Experimentally, ZnSnO3 (phase not stated) has a band gap of 3.5 eV (1e+20 carriers per cm³). DD-r2SCANH predicts that Ge substituting for Sn in ZnSnO3 (R32) (7.14% Ge) has a calculated widest gap near the Fermi level of 4.152 eV and a calculated gap between filled and empty levels of 4.152 eV.
In experiments on ZnO (P63mc), the band gap is 3.37 eV (wurtzite). HSE predicts that zincite (zinc oxide) has a calculated widest gap near the Fermi level of 2.533 eV and a calculated gap between filled and empty levels of 2.533 eV.
r²SCAN gives Cd₇ZnSe₅Te₃ (Pm) a calculated widest gap near the Fermi level of 0.911 eV and a calculated gap between filled and empty levels of 0.911 eV.
CAM-B3LYP predicts that ScAl₂N₃ (Cm) has a calculated widest gap near the Fermi level of 7.986 eV and a calculated gap between filled and empty levels of 7.986 eV.
In experiments on undoped CdP2 (phase not stated), the band gap is 2.02 eV. CAM-B3LYP gives In substituting for P (site 1 of 2) in CdP2 (Pna21) (1 in 32) a calculated widest gap near the Fermi level of 3.512 eV and a calculated gap between filled and empty levels of 3.512 eV.
In experiments on HfSe3 (P21/m), the band gap is 1.02 eV. HISS+SOC gives hafnium triselenide (P2₁/m) a calculated widest gap near the Fermi level of 1.132 eV and a calculated gap between filled and empty levels of 1.132 eV.
In the lab, undoped ZnTe (F-43m) shows a band gap of 2.2 eV (approximate). DD-RSH-CAM gives S substituting for Te in ZnTe (F-43m) (3.7% S) a calculated widest gap near the Fermi level of 2.341 eV and a calculated gap between filled and empty levels of 2.341 eV.
LDA gives neutral Al on the Ga site (site 1 of 2) in InGa₂Al₅P₈ (Pm) (cell size N_atoms = 32) a calculated widest gap near the Fermi level of 1.459 eV and a calculated gap between filled and empty levels of 1.459 eV.
Experiment gives RhP2 (P21/c) an optical gap of 1.0 eV (300 K, direct, approximate). LDA predicts that arsenopyrite-type rhodium diphosphide (P2₁/c) has a calculated widest gap near the Fermi level of 0.406 eV and a calculated gap between filled and empty levels of 0.406 eV.
Measurements on undoped TeO3 (VF3-type rhombohedral (phase I, beta-TeO3), R-3c) find a band gap of 3.25 eV (powder). HSE predicts that Te-site Y in tellurium trioxide (R3̄c) (substitution level 1/8) has a calculated widest gap near the Fermi level of 1.709 eV, a calculated gap between filled and empty levels of 0.128 eV, a net spin moment of the cell of 3 μB and a largest spin moment on one atom of 0.353 μB.
mBJ gives neutral Se on the S site in Mg₃CdS₂Se₂ (Cmm2) (cell size N_atoms = 32) a calculated widest gap near the Fermi level of 3.479 eV and a calculated gap between filled and empty levels of 3.479 eV.
HSE gives a neutral vacant Ti site (6-fold site) in HfTi₂VO₈ (Cm) (cell size N_atoms = 36) a calculated widest gap near the Fermi level of 2.609 eV, a calculated gap between filled and empty levels of 2.609 eV, a net spin moment of the cell of 1 μB and a largest spin moment on one atom of 0.810 μB.